Calculated properties

Crystal; Symmetry; Case; Theory; Remark; Result; experiment
monoclinic PbCdSn₂Te₄; P2/m; -2.4% uniaxial strain along [001]; HSE; -; "energy relative to the unstrained cell 2.750 meV/atom; uniaxial stress, positive in tension -1.116 GPa"; -
hexagonal TiN; P6̄m2; -; HSE; without LO-TO splitting; top optical phonon 503 cm⁻¹; -
orthorhombic VNi; Cmmm; on the lattice of VRh; GGA-PBEsol; -; "density of states within about 0.2 eV of the Fermi level 1.654 states/eV per atom; mean Fermi velocity 1.764 10⁵ m/s"; -
tetragonal MoNiAl₂; P4mm; -; r²SCAN; -; "density of states within about 0.2 eV of the Fermi level 0.503 states/eV per atom; mean Fermi velocity 4.313 10⁵ m/s; Drude plasma energy (mean over directions) 4.581 eV; Drude plasma energy (in the basal plane) 4.919 eV; Drude plasma energy (along c) 3.816 eV; resistivity times mean free path, ρλ (mean over directions) 11.78 10⁻¹⁶ Ω m²"; -
trigonal KAgTiF₆; P312; on the lattice of KAgZrF6; HSE; -; calculated band gap 4.8 eV; -
monoclinic SrVO₂; C2/m; -; r²SCAN; -; volume 13 Å³ per atom; -
Hf2Al; P-62m; -; SOGGA; -; lowest optical phonon at the zone centre (negative if imaginary) 100.4 cm⁻¹; -
monoclinic ordered CuTa₀.₇₅Nb₀.₂₅O₃; C2; -; r²SCAN; -; "highest zone-centre vibration of the computed cell 915.8 cm⁻¹; energy of mixing from CuNbO3 and CuTaO3 in the C2/m structure 1.338 meV/atom"; -
tetragonal Cs₅CuO₂Te; P4/mmm; -; GAM; -; volume 41 Å³ per atom; -
tetragonal TiNbMoAl₅; P4/mmm; -; SOGGA; -; energy of formation -0.3 eV per atom; -
monoclinic W₃Te₅O; Cm; -; HSE; -; calculated smallest direct gap 1.371 eV; -
trigonal BeZn₅Te₆; P3m1; -; LDA; -; calculated band gap 1.2 eV; -
rhombohedral ordered Sn₀.₆Si₀.₄; R3̄m; -; LDA; -; calculated band gap 0.0 eV; -
K2PbGeBr6; R3; -; GGA-PBEsol; -; volume 34 Å³ per atom; -
hexagonal ScGa₃O₆; P6̄m2; -; HSE; -; calculated smallest direct gap 3.797 eV; -
trigonal HfZrTiS₆; P312; -; rVV10; without LO-TO splitting; top optical phonon 326 cm⁻¹; -
B2 ScZn; Pm3̄m; -; GGA-PBEsol; -; "lattice constant a 3.304 Å; density 5.081 g/cm³; mean distance to the nearest neighbour 2.861 Å"; a = 3.35 Å (diffraction)
rhombohedral GeSc₂Te₄; R3̄m; -; r2SCAN+rVV10; -; "density 5.487 g/cm³; mean distance to the nearest neighbour 2.888 Å; lattice constant a 4.151 Å; lattice constant c 40.94 Å; mean distance from the Sc site to its 6 nearest neighbours 2.950 Å"; -
triclinic AsPO₂F₆; P1̄; -; PET-OMAD-S+D3(BJ) (machine-learned potential); -; volume 14 Å³ per atom; -
orthorhombic Cd₂ZnSeS₂; Cmc2₁; -; r2SCAN+D4; -; calculated band gap 1.7 eV; -
chalcopyrite CuInSe₂; I4̄2d; +2.4% biaxial strain in the (110) plane; HSE; -; calculated band gap 0.7 eV; unstrained CuInSe2 (chalcopyrite, I-42d): band gap 1.02 eV
monoclinic Ag₂ZnGeSeTe₃; Cm; -; AM05; -; density of states within about 0.2 eV of the Fermi level 0.116 states/eV per atom; -
TiAgInSn; Pmmm; -; r²SCAN; -; "density 8.260 g/cm³; mean distance to the nearest neighbour 2.949 Å; lattice constant a 4.040 Å; lattice constant b 4.297 Å; lattice constant c 4.508 Å; mean distance from the Ti site to its 12 nearest neighbours 3.030 Å"; -
AlB2-type VB₂; P6/mmm; +4.5% shear strain between [0001] and [1-100]; r²SCAN; -; "density of states within about 0.2 eV of the Fermi level 0.382 states/eV per atom; mean Fermi velocity 5.095 10⁵ m/s; energy relative to the unstrained cell 11.33 meV/atom; shear stress 10.54 GPa"; -
tetragonal ordered Cd₀.₄Zn₀.₆S₀.₈Se₀.₂; I4̄m2; -; GGA-PBEsol; -; lowest optical phonon at the zone centre (negative if imaginary) 34.51 cm⁻¹; -
trigonal Mg₂GeO₄; P3̄m1; -; PBEsol+D3(BJ); -; "mean electronic relative permittivity 3.131; long-wavelength refractive index (mean over directions) 1.770; birefringence (extraordinary less ordinary index) 0.064"; Mg2GeO4 (Fd-3m): refractive index 1.769 (powder, at 589 nm, grain immersion in white light)
Ti; P6/mmm; -1.5% uniaxial strain along [0001]; GFN1-xTB (tight binding); without LO-TO splitting; top optical phonon 278 cm⁻¹; -
WRuSiGe3; Cm; -; HISS+SOC; -; density of states within about 0.2 eV of the Fermi level 0.261 states/eV per atom; -
tetragonal B₂AsN; P4̄m2; +1.5% biaxial strain in the (001) plane; SG4; -; "energy relative to the unstrained cell 5.600 meV/atom; mean in-plane stress, positive in tension 6.327 GPa"; -
monoclinic ordered In₀.₅Al₀.₅P₀.₂₅Sb₀.₂₅As₀.₅; Pm; -; HSE03+SOC; -; calculated band gap 1.0 eV; -
LiPbSb; P4/nmm; -; r²SCAN; -; calculated smallest direct gap 1.038 eV; -
rhombohedral FeCN₂; R3̄m; -; r2SCAN+rVV10; doubtful: the run may have ended in a false, metastable or unconverged electronic or spin state; density of states within about 0.4 eV of the Fermi level 0.401 states/eV per atom; -